Simulation summary

At the DFT (PBE) level, a sheet of stannic selenide shows a softest optical mode frequency at q = 0 (negative if unstable) of 105.4 cm^-1.
According to rev-vdW-DF2, β-stannous selenide (uniaxial [001] strain of -0.8%) has a volume of 26.7 Å³/atom. Experiment gives unstrained SnSe (Fm-3m) a volume of 27.27 Å³/atom (diffraction).
At the MACE-MPA-0 (machine-learned potential) level, MgCdZnS$_3$ (space group P3m1) shows a ΔE$_f$ of -0.79 eV/atom.
According to CHGNet 0.3.0 (machine-learned potential), a sheet of ZrNCl (-2.4% biaxial strain in its plane) has a total energy per atom referenced to zero strain of 8.003 meV atom⁻¹ and an average in-plane stress σ$_{2D}$ (+ tensile, − compressive) of -2.212 N/m.
At the HSE06@PBE level, silver diphosphide (space group P2$_1$/c) (+2% biaxial strain parallel to (001), zero out-of-plane strain) shows a theoretical E$_g$^dir of 1.278 eV.
At the DFT (PBE) level, SrLaZnSbO$_6$ (space group F$\bar{4}$3m) shows a softest optical mode frequency at q = 0 (negative if unstable) of -218.9 cm^-1, an average ε$_∞$ of 4.806, a polarization-averaged long-wavelength refractive index of 2.192 and a Δn (n$_e$ − n$_o$) of 0.000.
At the DFT (PBEsol) level, CoCuIn$_2$ (space group P$\bar{6}$m2) (external pressure of 6 GPa) shows a theoretical energy band gap of 0.00 eV.
At the SevenNet-0+D3(BJ) (machine-learned potential) level, Rh2O3 (space group R-3c) (+1.6% biaxial strain in the (0001) plane, other dimensions held) shows a total energy per atom referenced to zero strain of 8.239 meV atom⁻¹ and a ⟨σ$_∥$⟩ (tension positive) of 7.242 GPa.
According to DFT-LDA, NbMoC2 (space group Pmm2) (+1% biaxial strain in the (001) plane, other dimensions held) has an average DOS within approximately ±0.2 eV of the Fermi level of 0.630 states/eV per atom, a ⟨v$_F$⟩ of 3.672 10⁵ m/s, a total energy per atom referenced to zero strain of 5.814 meV atom⁻¹ and a ⟨σ$_∥$⟩ (tension positive) of 8.309 GPa.
At the rSCAN level, HgBaBi (space group P-6m2) shows a volume of 37.1 Å³/atom.
At the DFT-LDA level, γ-phosphorus(V) nitride ((001) plane strained biaxially by -3.6%) shows a longest N–neighbour distance in the first coordination sphere of 1.704 angstrom and a lattice strain perpendicular to the (001) planes of 1.191 %.
According to DFT (r2SCAN), NiAu7 (space group Fm-3m) (remark: doubtful) has an average DOS within approximately ±0.2 eV of the Fermi level of 0.344 states/eV per atom.
According to DFT (PBE), dicesium selenide (space group P6$_3$/mmc) has a volume of 43.6 Å³/atom.
At the PBE+D3(BJ) level, In$_3$GaSe$_4$ (space group P3m1) shows a unit-cell parameter a of 3.963 angstrom, a lattice parameter c of 16.59 angstrom, a crystal density of 5.371 g/cm^3, a mean nearest-neighbor separation of 2.616 angstrom, a shortest In–X distance (X in the first shell) of 2.627 angstrom and a longest In–neighbour distance in the first coordination sphere of 2.789 angstrom.
According to DFT-LDA, Pb$_2$CGe (space group Pmn2$_1$) has a ΔE$_f$ of 0.95 eV/atom.
According to DFT (r2SCAN), Y$_4$As$_2$Se$_3$ (space group P$\bar{6}$m2) (remark: without LO-TO splitting) has a highest-frequency Γ mode without LO–TO splitting of 243 cm^-1.
At the RPBE level, Cu$_2$InAlO$_4$ (space group P$\bar{3}$m1) ((0001) plane strained biaxially by -1.6%) shows a m$_e$* of 0.51 m0.
According to DFT-LDA, Cu$_2$ZrP$_2$ (space group P$\bar{3}$m1) (+1.6% biaxial strain parallel to (0001), zero out-of-plane strain) has an average DOS within approximately ±0.2 eV of the Fermi level of 0.136 states/eV per atom, a total energy per atom referenced to zero strain of 8.135 meV atom⁻¹ and a ⟨σ$_∥$⟩ (tension positive) of 5.334 GPa.
At the DFT (PBE) level, CdZnTe$_2$ (space group P3m1) shows a c$_{33}$ of 76.12 GPa, a c$_{44}$ of 13.84 GPa, a Hill-averaged Poisson ratio of 0.313, a polycrystalline longitudinal elastic wave velocity v$_l$ of 3.302 km s⁻¹, a v$_t$ (polycrystal) of 1.721 km s⁻¹ and a Debye temperature (elastic) of 179.1 K.
According to PET-OMAD-S+D3(BJ) (machine-learned potential), GaNbS$_4$ (space group P2/m) ((100) plane strained biaxially by -1%) has a total energy per atom referenced to zero strain of 1.719 meV atom⁻¹ and a ⟨σ$_∥$⟩ (tension positive) of -1.547 GPa.
At the DFT (PBEsol) level, willemite-II Si3N4 (space group I-43d) (+2.4% uniaxial strain along [001], other dimensions held) (remark: doubtful: the k-points may have missed a band edge, or a crossing of bands) shows a m$_e$* of 0.68 m0. Experiment gives Si3N4 (amorphous) an electron mass of 0.5 m_e (film, approximate value).
At the hybrid DFT (HSE06) level, magnesium dicarbide (space group C2/c) shows a theoretical E$_g$^dir of 4.795 eV.
At the PBE+SOC level, W$_3$MoTe$_8$ (space group Pm) shows an average DOS within approximately ±0.4 eV of the Fermi level of 0.318 states/eV per atom.
According to PET-OMat-S (machine-learned potential), SrAs2O6 (space group P-31m) has a c$_{44}$ of 39.84 GPa, a Hill-averaged Poisson ratio of 0.282, a polycrystalline longitudinal elastic wave velocity v$_l$ of 6.234 km s⁻¹, a v$_t$ (polycrystal) of 3.434 km s⁻¹ and a Debye temperature (elastic) of 484.8 K.
At the DFT (PBE) level, Ta2V2Ni2C (space group I-4m2) shows a volume of 12.9 Å³/atom.
At the DFT (PBEsol) level, B$_4$N$_3$As (space group Pmm2) ((100) plane strained biaxially by +0.5%) shows a volume of 7.6 Å³/atom.
According to MACE-MPA-0 (machine-learned potential), Hf$_2$Zr$_3$C$_5$ (space group R$\bar{3}$m) has a ΔE$_f$ of -0.94 eV/atom.
At the MACE-MPA-0 (machine-learned potential) level, ilmenite-type ZnSiO3 (space group R-3) shows a volume of 9.3 Å³/atom. In experiments on ZnSiO3 (C2/c), the volume is 11.05 Å³/atom (diffraction).
At the DFT-LDA level, HfTaNb$_2$N$_4$ (space group P3m1) (remark: doubtful: it includes the strain energy of another functional's geometry) shows a ΔE$_f$ of -1.90 eV/atom.
At the AM05 level, SnSi3 (space group R3m) (+0.5% uniaxial strain along [11-20]) (remark: without LO-TO splitting) shows a highest-frequency Γ mode without LO–TO splitting of 470 cm^-1.
According to DFT (PBEsol), cubic perovskite rubidium trifluoromanganate has a largest on-site spin moment of 4.325 μB.
According to DFT (r2SCAN), In2Ga2N3F3 (space group R3) has a m$_e$* of 0.21 m0.